First-principles data

| Formula | Space group | System | Method | Remark | Cell volume per atom [Å³/atom] | experiment |
|---|---|---|---|---|---|---|
| CdGa₂Te₄ | P4̄2m, #111 | - | PET-MAD-S 1.6 (machine-learned potential) | - | 33 | CdGa2Te4 (I-4): volume = 31.32 Å³/atom (diffraction) |
| B₃AlNAs₃ | P3m1, #156 | - | LDA | - | 13 | - |
| 1T-HfTe2 | P-3m1 | - | r2SCAN+D3(BJ) | - | 31 | - |
| orthorhombic MoF₆ | - | ε_[001] = -0.75%, uniaxial | PET-OMat-S+D3(BJ) (machine-learned potential) | - | 15 | unstrained MoF6 (Pnma): volume = 14.21 Å³/atom (diffraction) |
| MoWPt₄ | C2/m, #12 | (100) in-plane biaxial strain of +0.8% | r2SCAN | - | 15 | - |
| C₁₄H₈N₂ | P2₁, #4 | external pressure of 1.5 GPa | r2SCAN+D3(BJ) | doubtful: this method may have relaxed the cell to another structure than the given one | 9 | C14H8N2 (P21) at ambient pressure: volume = 10.79 Å³/atom (173 K, diffraction) |
| MgAg₂GeSe₄ | C2, #5 | - | PET-MAD-S 1.6 (machine-learned potential) | - | 26 | - |
| La4Zn4Al3In | Pm | - | PBEsol | - | 23 | - |